Y2RhSi3 (P63/mmc): calculated and measured properties

### Lattice constant c
| source | value | notes |
|---|---|---|
| r2SCAN | 7.962 Å | calculated |
| expt. | 7.829 Å | - |
| expt. | 7.893 Å | AlB2-derived hexagonal, powder X-ray diffraction |

### Lattice constant a
| source | value | notes |
|---|---|---|
| r2SCAN | 8.139 Å | calculated |
| expt. | 8.086 Å | - |
| expt. | 8.131 Å | AlB2-derived hexagonal, powder X-ray diffraction |